Computed values

At the SCAN level, HfSnSe<sub>3</sub>Te (Cm) shows a calculated band gap of 0.00 eV.
According to GGA-PBE, Ca2AlNbS6 (R3, No. 146) has a density of 2.740 g/cm³, a mean distance to the nearest neighbour of 2.459 Å, a lattice constant a of 6.427 Å, a lattice constant c of 19.94 Å and a mean distance from the Ca site to its first shell of neighbours of 2.814 Å.
At the GGA-PBE level, Zn<sub>4</sub>SSe<sub>2</sub>Te (P3m1) (+0.8% (0001) biaxial strain) shows a hole mass (harmonic mean over directions) of 0.250 m_e.
According to r²SCAN, HfNbN<sub>2</sub> (C2/m) (ordered R-3m structure) has a density of 11.15 g/cm³ and a mean distance to the nearest neighbour of 2.217 Å.
According to GGA-PBE, sodium niobate (R3c) (remark: doubtful) has a hole mass (harmonic mean over directions) of 2.896 m_e.
According to DFT-LDA, FeCoPtNi (Pmmm) (under biaxial strain of +2% in the (001) plane, other dimensions fixed) has a net magnetic moment of 1.38 μB/atom. Measurements on unstrained Fe0.25Co0.25Ni0.25Pt0.25 (alloy, Fm-3m) find a saturation moment per atom of 1.456 μB (50 K, isothermal magnetization curve).
At the GGA-PBE level, CoAgB<sub>2</sub> (Amm2) shows a volume of 10.3 Å³/atom.
According to DFT-LDA, PbSnSeTe (P4/mmm) (-3% (001) biaxial strain) has a volume of 27.4 Å³/atom.
At the PET-OMAD-S+D3(BJ) (machine-learned potential) level, Cd<sub>2</sub>HgZnS<sub>4</sub> (P3m1) (ordered P3m1 structure with 10% unlike-atom pairs) shows a volume of 22.8 Å³/atom.
According to GGA-PBE, a sheet of HfS2 has an ionization energy of 6.42 eV.
According to DFT-LDA, Sc<sub>2</sub>O<sub>2</sub>Se (I4/mmm) has a volume of 14.0 Å³/atom.
At the GGA-PBEsol level, Pb2O3 (P21/c) (+2.4% uniaxial strain along [100]) shows a longest distance from O to its first shell of neighbours of 2.478 Å and a mean transverse strain of -0.616 %.
According to GGA-PBEsol, beta-dimolybdenum nitride has a density of states within about 0.2 eV of the Fermi level of 0.675 states/eV per atom.
According to GGA-PBEsol, ordered Sc<sub>0.8</sub>In<sub>0.2</sub>N (R-3m) (+1% (0001) biaxial strain) has a volume of 11.6 Å³/atom.
At the PET-OMat-S (machine-learned potential) level, WNbV<sub>2</sub>O<sub>8</sub> (Cmmm) (remark: doubtful: it relaxed to a cell whose proportions differ from the given one's by over 8%) shows a volume of 11.5 Å³/atom.
At the SevenNet-l3i5 (machine-learned potential) level, FeCoGa<sub>2</sub> (P4/mmm) shows a formation energy of -0.22 eV/atom.
According to r²SCAN, TaNb<sub>2</sub>N<sub>3</sub> (C2/m) has a density of states within about 0.4 eV of the Fermi level of 0.166 states/eV per atom.
At the r²SCAN level, Cr2SbTe (P-6m2) (+1.2% biaxial strain in the (0001) plane) shows a net magnetic moment of 1.76 μB/atom.
According to GGA-PBE, ordered Ta<sub>0.4</sub>Nb<sub>0.6</sub>C (P-6m2) has a volume of 11.7 Å³/atom.
At the DFT-LDA level, ZrSn<sub>3</sub>S<sub>4</sub>Se<sub>4</sub> (P3m1) (+2.4% (0001) biaxial strain) shows a calculated smallest direct gap of 0.554 eV.
At the GW (G0W0 from PBE) level, rocksalt lithium chloride (Fm-3m) shows a calculated smallest direct gap of 9.170 eV. Experimentally, it has a band gap of 9.4 eV (NaCl structure).
At the Buckingham (force field) level, brookite (titanium dioxide) (-0.8% (010) biaxial strain) shows an energy relative to the unstrained cell of 0.850 meV/atom and a mean in-plane stress, positive in tension of -1.668 GPa.
According to PET-MAD-S 1.6 (machine-learned potential), InAlB2N4 (R3m) has a lowest optical phonon at the zone centre (negative if imaginary) of 96.62 cm⁻¹.
According to GLLB-SC, RuSbS (P2<sub>1</sub>/c) (+1.5% strain along [010], no Poisson relaxation) (remark: doubtful) has a hole mass (harmonic mean over directions) of 0.645 m_e.